LaScPd2 (110) surface (P4/mmm, #123), film 9.5 angstroms in thickness by HSE06 hybrid DFT -> computed E_gap 0.00 eV
CdZrF6 (Fm-3m, #225) by GW (G₀W₀@r2SCAN) -> computed E_gap 9.64 eV
AlIn3PAsSb2 (Amm2, #38) by HSE06 hybrid DFT -> computed E_gap 0.48 eV
Cs2SnBr4I2 (100) surface (I4/mmm, #139), film 4.0 angstroms in thickness by HSE06 hybrid DFT -> computed E_gap 2.61 eV; vs measured: Cs2SnBr4I2 (alloy, Fm-3m): band gap 1.63 eV (film, from diffuse reflectance spectra)
HgZn2Se2Te (11-20) surface (P3m1, #156), film 8.4 angstroms in thickness by HSE06 hybrid DFT -> computed E_gap 2.01 eV
Sc4Ga2O, (100) film, about 8 Å thick (on the ordered crystal's own axes), with Al for the outermost Sc by r2SCAN meta-GGA -> computed E_gap 0.00 eV
SrCaIrPtSn4 (Amm2, #38) by HSE06 hybrid DFT -> computed E_gap 0.00 eV
Hf2NbSe3Te3 (P1, #1) by HSE06+D3(BJ) -> computed E_gap 0.00 eV
Zr4FeNiAs2 (Pm, #6) by DFT (PBEsol) -> computed E_gap 0.00 eV
TaFe4Al3 (110) surface (P4/mmm, #123), film 6.2 angstroms in thickness by HSE06 hybrid DFT -> computed E_gap 0.00 eV
Gd2S3-type Y2O3 (001) surface, film 19.2 angstroms in thickness by HSEsol -> computed E_gap 3.74 eV; vs measured: bulk Y2O3 (Ia-3): band gap 5.6 eV (approximate)
Mg2CdZnSe4 (P3m1, #156) by HSE06 hybrid DFT -> computed E_gap 2.27 eV
SmCuSi (P63/mmc, #194) by DFT (PBEsol) -> computed E_gap 0.00 eV
BeHg3TeS3 (Amm2) by DFT (PBEsol) -> computed E_gap 0.00 eV
Pt6Ga8Si (R-3), (10-11) surface, 11.7 Å film by DFT (PBEsol) -> computed E_gap 0.00 eV
Ta2Nb2Ru (C2/m, #12) by HSE06 hybrid DFT -> computed E_gap 0.00 eV